First-principles data

## Ti4MoTe4 (I4/m, tetragonal)
r2SCAN+rVV10 results
site magnetic moment (max.): 0.77 Bohr magnetons
magnetisation μ0M: 0.00 T
magnitude of the spin polarisation of the Fermi-level density of states: 0.00 %
energy of the lowest non-ferromagnetic order relative to the ferromagnetic state: -31 meV per magnetic atom

## SnV3O9 (P-1, triclinic)
r2SCAN+U results
remark: the magnetic order is undecided
site magnetic moment (max.): 0.66 Bohr magnetons
magnetisation μ0M: 0.06 T
energy of the lowest non-ferromagnetic order relative to the ferromagnetic state: 0.0 meV per magnetic atom

## Fe5Al4Si (C2/m, monoclinic)
r²SCAN results
site magnetic moment (max.): 1.99 Bohr magnetons
magnetisation μ0M: 0.00 T
magnitude of the spin polarisation of the Fermi-level density of states: 0.00 %

## MgCrF6 (R-3)
r²SCAN results
site magnetic moment (max.): 1.62 Bohr magnetons
magnetisation μ0M: 0.24 T
energy of the lowest non-ferromagnetic order relative to the ferromagnetic state: 1 meV per magnetic atom

## Ti3TaCo8 (R3m, rhombohedral)
r²SCAN results
site magnetic moment (max.): 1.52 Bohr magnetons
magnetisation μ0M: 0.68 T
magnitude of the spin polarisation of the Fermi-level density of states: 3 %

## Y2MnFeO6 (P21/c, monoclinic)
r2SCAN+U results
site magnetic moment (max.): 3.94 Bohr magnetons
energy of the lowest non-ferromagnetic order relative to the ferromagnetic state: -73 meV per magnetic atom

## SrV4O10 (P-1, triclinic)
r2SCAN+U results
remark: the magnetic order is undecided
site magnetic moment (max.): 0.66 Bohr magnetons
magnetisation μ0M: 0.12 T
energy of the lowest non-ferromagnetic order relative to the ferromagnetic state: 0.0 meV per magnetic atom

## Ti4CN (Imma)
r2SCAN+rVV10 results
remark: the magnetic order is undecided
site magnetic moment (max.): 0.07 Bohr magnetons
magnetisation μ0M: 0.07 T
magnitude of the spin polarisation of the Fermi-level density of states: 20 %
energy of the lowest non-ferromagnetic order relative to the ferromagnetic state: 2 meV per magnetic atom

## monoclinic Cr3Te4
r²SCAN results
site magnetic moment (max.): 3.57 Bohr magnetons
magnetisation μ0M: 0.66 T
magnitude of the spin polarisation of the Fermi-level density of states: 99 %
energy of the lowest non-ferromagnetic order relative to the ferromagnetic state: 30 meV per magnetic atom
measured: ordered moment = 2.68 μB (monoclinic, single crystal, for Cr, 3 K, field-dependent magnetization M(H)), saturation moment per atom = 0.986 μB (monoclinic)

## YTaGe (P4/nmm, tetragonal)
r2SCAN+rVV10 results
site magnetic moment (max.): 0.22 Bohr magnetons
magnetisation μ0M: 0.12 T
magnitude of the spin polarisation of the Fermi-level density of states: 28 %
energy of the lowest non-ferromagnetic order relative to the ferromagnetic state: 10 meV per magnetic atom

## Fe9Al7O24 (P1, triclinic)
r2SCAN+U results
remark: the magnetic order is undecided
site magnetic moment (max.): 3.91 Bohr magnetons
magnetisation μ0M: 0.44 T
energy of the lowest non-ferromagnetic order relative to the ferromagnetic state: -145 meV per magnetic atom

## Ca2Co12P7 (P-6)
r²SCAN results
site magnetic moment (max.): 1.36 Bohr magnetons
magnetisation μ0M: 0.35 T
magnitude of the spin polarisation of the Fermi-level density of states: 45 %
energy of the lowest non-ferromagnetic order relative to the ferromagnetic state: 22 meV per magnetic atom